Simulation summary

r2SCAN meta-GGA predicts that HgTa3S6 [P-62m] (no spin) has a calculated bandgap of 0.00 eV. HSE06 hybrid DFT gives Cl3 P6 Sb1 [P31m, #157] a calculated bandgap of 1.70 eV. r²SCAN+rVV10 gives Br4 Ge2 Sn1 [P3̄m1, #164] a calculated bandgap of 0.24 eV. r2SCAN meta-GGA gives Nb1 O4 Si1 [I4₁/amd, #141] a calculated bandgap of 0.91 eV. r2SCAN meta-GGA gives Au2 F15 Sc3 [P1̄, #2] a calculated bandgap of 2.77 eV. r²SCAN+U gives F3 Mn2 Nb1 O3 [P2₁, #4] a calculated bandgap of 3.08 eV. HSE06 hybrid DFT predicts that Ba1 Se4 Sn1 Sr2 [P4/mmm, #123] has a calculated bandgap of 1.06 eV. r2SCAN meta-GGA gives Cs1 F6 K2 Rh1 [R3m, #160] a calculated bandgap of 2.78 eV. HSE06 hybrid DFT gives N5 Nb3 Ta1 Y1 [R3̄m, #166] a calculated bandgap of 0.00 eV. r2SCAN meta-GGA gives F6 Rb2 Rh1 [P3̄m1, #164] a calculated bandgap of 0.48 eV. HSE06 hybrid DFT gives C1 O1 Sc2 [R3̄m, #166] a calculated bandgap of 0.35 eV. HSE06 hybrid DFT gives Ba3 I2 O5 Tb2 [I4/mmm, #139] (remark: 4f levels left out) a calculated bandgap of 4.83 eV. r²SCAN+U predicts that MnPd2F6 [R3] has a calculated bandgap of 1.79 eV. In the lab, CuI (F-43m) shows a band gap of 2.95 eV. HSE06 hybrid DFT gives copper iodide [Pmm2, #25] a calculated bandgap of 1.09 eV. r²SCAN+rVV10 predicts that La1 S4 Y1 [Aea2, #41] has a calculated bandgap of 0.00 eV. HSE06 hybrid DFT predicts that Al1 Mg1 P1 Te1 [P3m1, #156] has a calculated bandgap of 1.74 eV.